- Co₂Pd₂GeSi₃ (#6): RPBE D(E) averaged from about 0.2 eV below to about 0.2 eV above EF 0.349 states/eV per atom
- MgMnGe (P4/nmm): LAK D(E) averaged from about 0.2 eV below to about 0.2 eV above EF 0.421 states/eV per atom, spin polarization near the Fermi level -0.07 %, maximum local spin moment 3.414 Bohr magnetons [expt.: ordered moment 2.9 μB (powder, for Mn, 2 K, neutron diffraction)]
- Ba₂BiNbO₆ (#123): BLYP D(E) averaged from about 0.2 eV below to about 0.2 eV above EF 0.110 states/eV per atom
- La₂Lu₂Sn₃ (#187), P = 1.5 GPa: PBE D(E) averaged from about 0.2 eV below to about 0.2 eV above EF 1.020 states/eV per atom
- Hf2AuAl3 (R-3m), +2.4% biaxial strain in the (11-20) plane: vdW-DF-cx D(E) averaged from about 0.2 eV below to about 0.2 eV above EF 0.713 states/eV per atom, energy relative to the unstrained structure 17.14 meV/atom, mean biaxial stress (tension positive) 6.290 GPa
- Zr₃Mo₃Si₂ (#155): PBE D(E) averaged from about 0.2 eV below to about 0.2 eV above EF 1.062 states/eV per atom
- Sn₂S₂SeTe (#156), +1% equibiaxial strain in (0001): PBE+D3(BJ) D(E) averaged from about 0.2 eV below to about 0.2 eV above EF 0.232 states/eV per atom, energy relative to the unstrained structure 1.500 meV/atom, mean biaxial stress (tension positive) 1.020 GPa
- Fe₃Co₂Pt (#10): revTPSS D(E) averaged from about 0.2 eV below to about 0.2 eV above EF 0.658 states/eV per atom, spin polarization near the Fermi level -50.72 %, maximum local spin moment 2.793 Bohr magnetons
- RbHf₂PCl₆ (#123): PBE D(E) averaged from about 0.2 eV below to about 0.2 eV above EF 1.115 states/eV per atom
- W₃Ag (#65), P = 1.5 GPa: PBEsol D(E) averaged from about 0.2 eV below to about 0.2 eV above EF 0.603 states/eV per atom, average vF 5.465 10⁵ m/s
- A15 Nb₃Au, fixed Nb₃Ir cell: optB88-vdW D(E) averaged from about 0.2 eV below to about 0.2 eV above EF 1.329 states/eV per atom
- MgLiBi (#129): PBEsol D(E) averaged from about 0.2 eV below to about 0.2 eV above EF 0.215 states/eV per atom
- hcp Zn (#194): PBEsol D(E) averaged from about 0.2 eV below to about 0.2 eV above EF 0.183 states/eV per atom, average vF 14.37 10⁵ m/s, melting point 660.8 K [expt.: melting point 692.7 K (hexagonal)]
- HfTi₂Si₂ (#139), +1.2% equibiaxial strain in (110): PBE D(E) averaged from about 0.2 eV below to about 0.2 eV above EF 0.695 states/eV per atom, energy relative to the unstrained structure 3.805 meV/atom, mean biaxial stress (tension positive) 3.188 GPa
- SiC (P-6m2): revPBE+D3(BJ) D(E) averaged from about 0.2 eV below to about 0.2 eV above EF 0.285 states/eV per atom, average vF 10.73 10⁵ m/s
- Pb3ZnTe4 (Cmmm), on the lattice of Cd3ZnTe4: r2SCAN D(E) averaged from about 0.2 eV below to about 0.2 eV above EF 0.089 states/eV per atom
- NiCoPt₂ (#65), (010)-plane biaxial strain: +2%, cell clamped out of plane: PBEsol D(E) averaged from about 0.2 eV below to about 0.2 eV above EF 1.307 states/eV per atom, average vF 2.880 10⁵ m/s, spin polarization near the Fermi level -62.59 %, maximum local spin moment 1.934 Bohr magnetons, energy relative to the unstrained structure 17.19 meV/atom, mean biaxial stress (tension positive) 10.22 GPa
- TaGe2Sb (R3m), +2% biaxial strain in the (0001) plane: r2SCAN+rVV10 D(E) averaged from about 0.2 eV below to about 0.2 eV above EF 0.510 states/eV per atom, average vF 3.606 10⁵ m/s, energy relative to the unstrained structure 6.916 meV/atom, mean biaxial stress (tension positive) 2.615 GPa
- Sn2CGe (R3m), -1% uniaxial strain along [1-100]: optB88-vdW D(E) averaged from about 0.2 eV below to about 0.2 eV above EF 0.196 states/eV per atom, average vF 4.424 10⁵ m/s
- Bi2MnAlO6 (P4/mmm), at 8 GPa: PBE D(E) averaged from about 0.2 eV below to about 0.2 eV above EF 0.183 states/eV per atom, spin polarization near the Fermi level -15.90 %, maximum local spin moment 3.266 Bohr magnetons
- Hf4CN2 (I-4m2), -1.5% uniaxial strain along [110]: PBE D(E) averaged from about 0.2 eV below to about 0.2 eV above EF 0.563 states/eV per atom, energy relative to the unstrained structure 2.549 meV/atom, σ (uniaxial, tension positive) -3.954 GPa
- Pt₃SSe₅ (#156), (0001)-plane biaxial strain: +3%, cell clamped out of plane: PBE+D3(BJ) D(E) averaged from about 0.2 eV below to about 0.2 eV above EF 0.231 states/eV per atom, energy relative to the unstrained structure 24.94 meV/atom, mean biaxial stress (tension positive) 6.763 GPa
- PbOS (#129): PBE+D3(BJ) D(E) averaged from about 0.2 eV below to about 0.2 eV above EF 0.752 states/eV per atom
- TiMoS₄ (#187): r2SCAN+D3(BJ) (remark: doubtful) D(E) averaged from about 0.2 eV below to about 0.2 eV above EF 0.149 states/eV per atom